{"compound": "MgMo2O4", "space_group": "Fd-3m", "system": "at a pressure of 9 GPa", "method": "r²SCAN", "remark": "without LO-TO splitting", "maximum zone-center phonon frequency (no LO-TO splitting) [1/cm]": 794}
{"compound": "barium trisulfide (BaS3)", "space_group": "P-421m", "system": "biaxially strained by +1.5% in the (001) plane, cell otherwise fixed", "method": "vdW-DF-C09", "calculated band gap [eV]": 1.30, "experimental value": "BaS3 (P-421m): band gap 2.51 eV (nanostructure, diffuse reflectance)"}
{"compound": "barium orthogermanate (Ba2GeO4)", "space_group": "I4/mmm", "system": "under uniaxial strain of +1% in the [001] direction", "method": "GGA-PBEsol", "remark": "without LO-TO splitting", "maximum zone-center phonon frequency (no LO-TO splitting) [1/cm]": 508}
{"compound": "InB3P2As2", "space_group": "Amm2", "method": "HSE", "remark": "doubtful", "calculated band gap [eV]": 0.53}
{"compound": "LuScNb2O8", "space_group": "I-4m2", "system": "same cell size and shape as LuScV2O8", "method": "M06-SX", "calculated minimum direct band gap [eV]": 6.278}
{"compound": "La2Zn3Al", "space_group": "Cm", "method": "r²SCAN", "ρ_calc [g/cm³]": 6.146, "mean NN distance [Å]": 2.803, "unit cell dimension a [Å]": 10.67, "length of lattice vector b [Å]": 4.666, "c-axis length [Å]": 7.504, "conventional unit-cell parameter β [degrees]": 133.6}
{"compound": "CsRbZn2As2", "space_group": "P-3m1", "method": "GGA-PBEsol", "frequency of the lowest Γ-point optical mode (negative values denote imaginary frequencies) [1/cm]": 45.21, "direction-averaged lattice contribution to the thermal conductivity at room temperature [W m-1 K-1]": 2.223, "lattice thermal conductivity κ⊥ (normal to c) at room temperature [W m-1 K-1]": 2.884, "c-axis lattice thermal conductivity at room temperature [W m-1 K-1]": 0.899, "average lattice thermal conductivity of the isotopically pure crystal at room temperature [W m-1 K-1]": 2.255}
{"compound": "GeSnO4", "space_group": "Cmmm", "method": "r²SCAN", "cell volume per atom [Å³ per atom]": 10.7}
{"compound": "SrCr2C2", "space_group": "I4/mmm", "method": "r2SCAN+SOC", "net magnetic moment μ [μ_B/atom]": 0.79}
{"compound": "Pt4AgTiCu4", "space_group": "Pmmm", "method": "OFR2", "average DOS within approximately ±0.2 eV of the Fermi level [states/eV per atom]": 0.504}
{"compound": "Li5Ni", "space_group": "P-62m", "system": "on the lattice of Li5Pd", "method": "GGA-PBEsol", "average DOS within approximately ±0.2 eV of the Fermi level [states/eV per atom]": 0.392}
{"compound": "MgCd2Hg2Se5", "space_group": "R3m", "method": "r2SCAN+SOC", "remark": "doubtful: the gap is so narrow that the bands may be inverted", "electron effective mass m* [m0]": 0.05}
{"compound": "Au2AlBSe4", "space_group": "I-4", "method": "HSE", "calculated minimum direct band gap [eV]": 1.301}
{"compound": "CrCo2In", "space_group": "I4/mmm", "method": "GGA-PBEsol", "cell volume per atom [Å³ per atom]": 12.7}
{"compound": "CoAlSi", "space_group": "P21/m", "system": "at a pressure of 9 GPa", "method": "HSE", "average DOS within approximately ±0.2 eV of the Fermi level [states/eV per atom]": 0.344}
{"compound": "Mg2AgInSe4", "space_group": "I-42m", "method": "WC", "calculated band gap [eV]": 1.07}
{"compound": "AlGaSSe2", "space_group": "Cm", "method": "HSE06+D3(BJ)", "calculated band gap [eV]": 2.43}
{"compound": "Cu2Al", "space_group": "Cmmm", "method": "HSE", "remark": "doubtful: it relaxed to a cell whose proportions differ from the given one's by over 8%", "cell volume per atom [Å³ per atom]": 12.7}
{"compound": "Nb3WO8", "space_group": "Pm-3m", "system": "under uniaxial strain of +2.4% in the [111] direction", "method": "SevenNet-l3i5 (machine-learned potential)", "energy relative to the unstrained structure [meV/atom]": 1.680, "uniaxial normal stress (compression negative) [GPa]": 2.181}
{"compound": "ZGP (ZnGeP2)", "space_group": "Pna21", "method": "r2SCAN+D3(BJ)", "calculated minimum direct band gap [eV]": 1.496, "experimental value": "ZnGeP2 (chalcopyrite, I-42d): smallest direct gap 2.37 eV (298 K)"}
{"compound": "gallium niobate (GaNbO4)", "space_group": "Pnc2", "method": "HISS", "remark": "doubtful", "electron effective mass m* [m0]": 1.41}
{"compound": "Ag2CuSbSe4", "space_group": "I-42m", "method": "BEEF-vdW", "cell volume per atom [Å³ per atom]": 27.4}
{"compound": "Pd6Cu2AgZn3", "space_group": "P-1", "method": "r²SCAN", "mean nearest-neighbour (NN) distance of silver for a coordination number of 12 [Å]": 2.763}
{"compound": "MgHfCu2", "space_group": "P4/mmm", "method": "LDA", "average DOS within approximately ±0.2 eV of the Fermi level [states/eV per atom]": 0.658, "Fermi-surface average of vF [10⁵ m/s]": 4.542}